Simulation summary

r²SCAN gives a neutral Ge antisite on the Co site in titanium iridium cobalt germanide TiIrCoGe in I-4m2, no. 119 (32-atom simulation cell) a mean outward shift of the defect site's first shell of neighbours of 0.054 Å and a largest shift of a host atom of 0.123 Å.

r²SCAN predicts that a Cd atom occupying a Ga lattice site (9-fold site) in Ca-Ag-Ga compound CaAg6Ga4 in P-6m2, no. 187 (sublattice concentration 1/12) has a lattice constant a of 7.440 Å, a lattice constant c of 4.345 Å, a mean distance from the doped site to its 9 nearest neighbours of 2.811 Å and a change in volume per atom of 1.298 %.

vdW-DF-C09 predicts that the cobalt copper chromium sulfide CoCuCrS4 in P222, no. 16 has a magnetic moment of 0.23 μB/atom.

r2SCAN+rVV10 predicts that a Fe atom occupying a Mo lattice site (site 1 of 3) in Mo2STe3 in P-6m2, no. 187 (sublattice concentration 1/12) has a substitution energy of 2.50 eV.

r²SCAN predicts that a (11-20) slab of Ni-Cu-Al compound Ni2Cu4Al in R3m, no. 160 (6.4 Å thick layer) has a magnetic moment of 0.16 μB/atom.

DFT-LDA predicts that a neutral Ti-site vacancy (site 2 of 3) in titanium molybdenum carbide Ti7MoC4 in R3m, no. 160 (supercell size: 24 atoms, reference: pure elements) (remark: doubtful: it includes the strain energy of another functional's geometry) has a formation energy of 4.69 eV.

r2SCAN+SOC gives La3PSe2 in Immm a density of states within about 0.4 eV of the Fermi level of 0.455 states/eV per atom.

GGA-PBEsol gives Hf substituting for Sc (12-fold site) in Sc6ZnTe2 in P-62m (1 in 18) a density of states within about 0.4 eV of the Fermi level of 1.079 states/eV per atom.

GGA-PBEsol gives Hf3S in I-4 a density of states within about 0.4 eV of the Fermi level of 0.685 states/eV per atom.

r2SCAN+SOC predicts that a Ga atom occupying a B lattice site in Sr2Pt6BSb in R-3m, no. 166 (sublattice concentration 1/4) has a density of states within about 0.4 eV of the Fermi level of 0.424 states/eV per atom.

r²SCAN predicts that Br substituting for Cl in Sb4O5Cl2 in P21/c (1 in 8) has a calculated widest gap near the Fermi level of 2.974 eV and a calculated gap between filled and empty levels of 2.974 eV. In experiments on undoped Sb4O5Cl2 (monoclinic, P21/c), the band gap is 3.36 eV (powder, UV-vis diffuse reflectance).

GGA-PBEsol gives a (100) slab of Pd-Zn compound PdZn3 in I4/mmm, no. 139 (5.5 Å thick layer) a surface energy of 1.49 J/m2.